Calculated properties

Gd2S3-type Sc2O3 in Pnma by hybrid DFT (HSE06) -> calculated band gap 3.97 eV [experimental value: Sc2O3 (Ia-3): band gap = 6.3 eV]
Sr$_{2}$Sn in Pnma, orthorhombic by hybrid DFT (HSE06) -> net moment 0.00 μB per atom
chalcopyrite zinc tin diphosphide by DFT (r2SCAN) -> energy of formation -0.28 eV per atom [experimental value: formation enthalpy = -86.6 kJ/mol, or -0.224 eV/atom]
MgCrVO$_{4}$ in Imma, orthorhombic by r²SCAN+U -> largest atomic moment 2.44 μB, magnetisation 0.16 T, lead of parallel spins over the best other order -33 meV per magnetic atom
NiVF$_{6}$ in R$\bar{3}$, rhombohedral by r²SCAN+U -> shear modulus 35 GPa, Young's modulus 77 GPa
ZrSbSe in Immm by hybrid DFT (HSE06) -> calculated band gap 0.00 eV
Ba$_{2}$CrO$_{5}$ in C2/m, monoclinic by DFT (r2SCAN) -> volume 18.2 Å³ per atom
CaMg$_{2}$Sb$_{2}$ in P$\bar{3}$m1, trigonal by DFT (r2SCAN) -> density 3.88 g/cm³, energy above competing phases -98 meV/atom, cohesive energy 3.01 eV/atom [experimental value: density = 3.95 g/cm³ (Al2CaSi2 type, direct density measurement)]